DFT results

| Formula | Space group | Case | Theory | Remark | Result | experimental value |
|---|---|---|---|---|---|---|
| Ni2AuSn2 | P3m1, #156 | - | DFT (PBEsol) | - | density of states within about 0.2 eV of the Fermi level 0.407 states/eV per atom | - |
| HgAg5Zn2 | I4/mmm, #139 | - | DFT (PBEsol) | doubtful: the k-mesh, or the interpolation on it, may be too coarse | density of states within about 0.2 eV of the Fermi level 0.285 states/eV per atom | - |
| Mg4SSe2Te | Fmm2, #42 | - | PET-OMat-S (machine-learned potential) | - | volume 27.6 Å³ per atom | - |
| Bi3S4 | R-3m, #166 | (0001) biaxial strain, ε = -1.6% | rVV10 | - | volume 26.9 Å³ per atom | - |
| MgIrSn2 | Cmcm, #63 | under uniaxial strain of -1.5% in the [001] direction | DFT (PBEsol) | - | density of states within about 0.2 eV of the Fermi level 0.292 states/eV per atom; energy relative to the unstrained cell 1.782 meV/atom; uniaxial stress, positive in tension -1.829 GPa | - |
| Ga2Al2NSb3 | C2, #5 | - | TM | doubtful: the cell isn't fully relaxed | calculated band gap 0.11 eV | - |
| lutetium niobate | P2/c, #13 | - | MACE-MPA-0 (machine-learned potential) | - | shear modulus (Hill average) 61.39 GPa; Young's modulus (Hill average) 161.8 GPa; Poisson's ratio (Hill average) 0.318; longitudinal speed of sound in a polycrystal 5.498 km/s; transverse speed of sound in a polycrystal 2.840 km/s; elastic Debye temperature 412.7 K | - |
| CoPdSi2 | P21, #4 | - | MACE-MPA-0 (machine-learned potential) | without LO-TO splitting | top optical phonon 363 cm⁻¹ | - |
| zirconium ditelluride | R-3m, #166 | - | DFT-LDA | - | energy of formation -0.87 eV per atom | ZrTe2 (P-3m1): formation enthalpy = -294.1 kJ/mol (powder, 298.15 K, fluorine combustion calorimetry) |
| silver aluminium sulfide | P3m1, #156 | uniaxial ε_[11-20] = +1%, ε⊥ = 0 | TASK | - | calculated smallest direct gap 3.195 eV | unstrained AgAlS2 (chalcopyrite, I-42d): band gap = 3.13 eV |
| TiTaO4 | C2/m | - | r2SCAN meta-GGA | - | volume 13.0 Å³ per atom | - |
| NbNi7 | Fm-3m, #225 | - | SevenNet-0 (machine-learned potential) | - | longitudinal speed of sound in a polycrystal 5.795 km/s; transverse speed of sound in a polycrystal 2.685 km/s; elastic Debye temperature 396.8 K | - |
| Ga3Al2PSb4 | R3m | -2.4% uniaxial strain along [11-20] | DFT (PBEsol) | - | volume 26.8 Å³ per atom | - |
| Ir8Li3MgGe4 | I4/mmm, #139 | - | r2SCAN+SOC | - | energy of formation -0.24 eV per atom | - |
| La2Ir3CuAl4 | P-4m2, #115 | - | r2SCAN meta-GGA | - | energy of formation -0.80 eV per atom | - |
| Na2LiWO3F3 | R3, #146 | - | DFT (PBEsol) | - | energy of formation -2.55 eV per atom | - |
| Hf3S4SeTe | P3m1, #156 | (0001) biaxial strain, ε = +1.6% | HSE06+D3(BJ) | - | density of states within about 0.2 eV of the Fermi level 0.127 states/eV per atom | - |
| NbIr2Al6 | Fmmm, #69 | - | MACE-MPA-0 (machine-learned potential) | - | energy of formation -0.53 eV per atom | - |
| Ca3Ni7SiGe | R-3m, #166 | R-3m chemical order, 100% hetero-pairs | r2SCAN meta-GGA | - | density 5.898 g/cm³; mean distance to the nearest neighbour 2.495 Å; lattice constant a 5.185 Å; lattice constant c 45.84 Å | - |
| TlAgMnSnCl6 | R3, #146 | - | r2SCAN meta-GGA | - | density 4.340 g/cm³; mean distance to the nearest neighbour 2.626 Å; lattice constant a 7.206 Å; lattice constant c 17.83 Å; mean distance from the Cl site to its first shell of neighbours 2.794 Å | - |
| PdFe8Pt | Cmmm | - | r2SCAN meta-GGA | - | density of states within about 0.2 eV of the Fermi level 0.586 states/eV per atom; spin polarisation near the Fermi level -53.68 %; largest spin moment on one atom 2.912 μB | - |
| Co4Ag3 | R-3m | +1.5% uniaxial strain along [11-20] | DFT (PBEsol) | - | net moment 0.96 μB per atom | - |
| manganese distannide | I4/mcm, #140 | - | optB88-vdW | - | density of states within about 0.2 eV of the Fermi level 0.700 states/eV per atom; spin polarisation near the Fermi level -17.42 %; largest spin moment on one atom 2.729 μB | ordered moment = 2.33 μB (for Mn, neutron diffraction) |
| AcOH | R-3m | - | r2SCAN meta-GGA | - | shear modulus (Hill average) 42.07 GPa; Young's modulus (Hill average) 107.2 GPa; elastic constant C11 153.8 GPa; elastic constant C12 63.16 GPa; elastic constant C13 41.63 GPa | - |
| CsAlS2 | C2/c, #15 | at the lattice parameters of CsAlSe2 | TASK | - | mean electron mass 0.44 electron masses | - |
| Li2PbSnS2Se2 | P2, #3 | P2 chemical order, 44% hetero-pairs | DFT-LDA | - | calculated band gap 1.59 eV | - |
| MnFe14Si | Cmmm, #65 | - | SOGGA | doubtful: it includes the strain energy of another functional's geometry | energy of formation -0.08 eV per atom | - |
| TiAg2Al4 | R-3m, #166 | - | r2SCAN meta-GGA | - | density of states within about 0.2 eV of the Fermi level 0.358 states/eV per atom | - |
| Sc4ZnAuAg6 | I4mm, #107 | - | r2SCAN meta-GGA | - | density of states within about 0.4 eV of the Fermi level 0.315 states/eV per atom | - |
| vanadium ditelluride | Pa-3, #205 | - | rVV10 | - | transverse speed of sound in a polycrystal 2.482 km/s; elastic Debye temperature 274.9 K | - |
| Au7Al | Fm-3m, #225 | - | PET-OMat-S (machine-learned potential) | without LO-TO splitting | top optical phonon 145 cm⁻¹ | - |
| ZnCuMo2O8 | P-1, #2 | P = 8 GPa | PBEsol+DMFT | - | largest lasting moment of a d shell in the paramagnet 0.814 μB; largest instantaneous moment of a d shell 0.932 μB | - |